Computed values

## MgAg8Sn2 (C2/m)
HSEsol results
average DOS within approximately ±0.4 eV of the Fermi level: 0.231 states/eV per atom

## Zr2Cu2P3 (P-1)
GGA-PBEsol results
average DOS within approximately ±0.4 eV of the Fermi level: 0.367 states/eV per atom

## Sr2AgGa (Amm2), (010) surface plane, thickness t = 9.1 Å
r2SCAN+SOC results
remark: doubtful
average DOS within approximately ±0.2 eV of the Fermi level: 0.736 states/eV per atom

## VTaO4 (P2/c), neutral vacant O site (next to 1 Ta and 2 V), 24 atoms per supercell
TPSSh results
remark: doubtful
theoretical max. energy gap near E_F: 0.867 eV

## TaNO (C2/m), Na substituting for Ta (next to 4 N and 2 O), 1 in 16
GGA-PBEsol results
remark: doubtful: the cell isn't fully relaxed
theoretical max. energy gap near E_F: 0.874 eV
theoretical electronic gap between occupied and empty levels: 0.874 eV
measured: undoped TaNO (C2/m): optical gap = 2.15 eV (roughly, at an unstated temperature)

## Co2FeNi (Pmm2)
vdW-DF2 results
average DOS within approximately ±0.4 eV of the Fermi level: 1.035 states/eV per atom
electron spin polarization in an energy window around E_F: -48.71 %
highest spin magnetic moment among all atomic sites: 2.437 μB

## Cd2HgS2Se (I-4m2), neutral Se-on-S antisite, vs. pure elements, 30 atoms/cell
optB88-vdW results
formation enthalpy: 0.33 eV

## TaRh4Al5 (P4/mmm), (110) surface, 6.2 Å film
GGA-PBEsol results
average DOS within approximately ±0.2 eV of the Fermi level: 0.664 states/eV per atom

## Pd (Fm-3m)
HSE results
average DOS within approximately ±0.4 eV of the Fermi level: 1.413 states/eV per atom

## Sn2Ge5 (Cm)
HSE results
average DOS within approximately ±0.4 eV of the Fermi level: 0.039 states/eV per atom

## Ti2ZnGe3 (Amm2), (010) surface, 3.7 Å film
r²SCAN results
mean nearest-neighbour distance: 2.537 Å
film thickness measured between the outermost atomic centers: 4.827 Å
shortest interatomic contact: 2.503 Å

## Hf5TiRh4 (P4/mmm)
GGA-PBEsol results
cell volume per atom: 17.2 A^3/atom

## Rh5NiAl4 (P4/mmm)
HSE results
magnetic moment: 0.19 Bohr magnetons per atom

## ZrCo2BSi (I4mm), substitutional Al impurity at the B site, on 1 of 5 sublattice sites
r2SCAN+SOC results
remark: doubtful: it includes the strain energy of another functional's geometry
substitution energy E_sub: 1.09 eV

## MnCo3Ga2 (Cmmm), (010) surface, 17.8 Å film
SevenNet-0 (machine-learned potential) results
specific surface energy: 1.28 J/m²

## Pt5Zn (P4/mmm), (101) surface plane, thickness t = 10.7 Å
vdW-DF-cx results
remark: doubtful: it includes the strain energy of another functional's geometry
specific surface energy: 2.19 J/m²

## Rh2PtCuAl8 (C222), substitutional Pd impurity at the Cu site, on 1 of 4 sublattice sites
DFT-LDA results
remark: doubtful: it includes the strain energy of another functional's geometry
substitution energy E_sub: -1.19 eV

## Ta2CoRu3 (R-3m)
PET-OMat-S (machine-learned potential) results
E_form: -0.10 eV atom⁻¹

## IrNi3Pd2 (Amm2)
PET-OMat-S (machine-learned potential) results
E_form: 0.12 eV atom⁻¹

## YSc2Al (P4/mmm), neutral Sc-on-Al antisite, vs. pure elements, 32 atoms/cell
HSE results
remark: doubtful: it includes the strain energy of another functional's geometry
formation enthalpy: 1.59 eV

## YCu6Ga6 (C2/m)
HISS results
average DOS within approximately ±0.4 eV of the Fermi level: 0.191 states/eV per atom

## SrCaGaSi (Amm2), neutral vacant Sr site, 28 atoms per supercell
HSE results
average DOS within approximately ±0.4 eV of the Fermi level: 0.322 states/eV per atom

## K2CdGeSe4 (I-42m), (100) surface plane, thickness t = 11.9 Å
HISS results
ionization potential: 6.61 eV

## MgCu2Zn4 (R-3m), (0001) surface plane, thickness t = 12.4 Å
r²SCAN results
vacuum work function: 3.95 eV

## CaO4Cl2, neutral vacant Cl site in a sheet, 28 atoms per supercell
r²SCAN results
remark: doubtful
conduction band minimum below the vacuum level: 3.20 eV

## Ga2Al5N7 (C2/m), substitutional C impurity at the N site (next to 4 Al and 2 Ga), on 1 of 21 sublattice sites
r²SCAN results
theoretical max. energy gap near E_F: 2.883 eV
theoretical electronic gap between occupied and empty levels: 0.153 eV

## CaOF (C2/m)
SevenNet-0 (machine-learned potential) results
Voigt–Reuss–Hill shear modulus: 34.81 GPa
Young's modulus (Voigt–Reuss–Hill average): 89.16 GPa
VRH Poisson's ratio: 0.281

## Hf4Nb2Al3C3 (C2/c), neutral Al interstitial, 24-atom cell, from the pure elements
HSE results
remark: doubtful: it includes the strain energy of another functional's geometry
formation enthalpy: 1.24 eV

## Li2B2SeS3 (C2)
GGA-PBEsol results
orientationally averaged electronic relative permittivity ε_r,∞: 5.834
mean long-wavelength refractive index: 2.415

## Y8ZnAl2 (C2/m), (100) surface plane, thickness t = 8.8 Å
HISS results
theoretical energy gap: 0.00 eV

## Ti2MoC2Si (P3m1), neutral vacant Si site (12-fold site), 48 atoms per supercell
GAM results
average DOS within approximately ±0.4 eV of the Fermi level: 0.443 states/eV per atom

## YPt2Ge (Pnma), (001) surface, 8.3 Å film
r²SCAN results
specific surface energy: 1.38 J/m²